Computed values

CdFeRh4Al2 (P4/mmm) by optB88-vdW (remark: doubtful: it includes the strain energy of another functional's geometry) => formation energy -0.54 eV per atom
γ-TiCu (P4/nmm) by HSE12s => volume 14.3 Å³ per atom; vs expt.: volume = 14.22 Å³/atom (diffraction)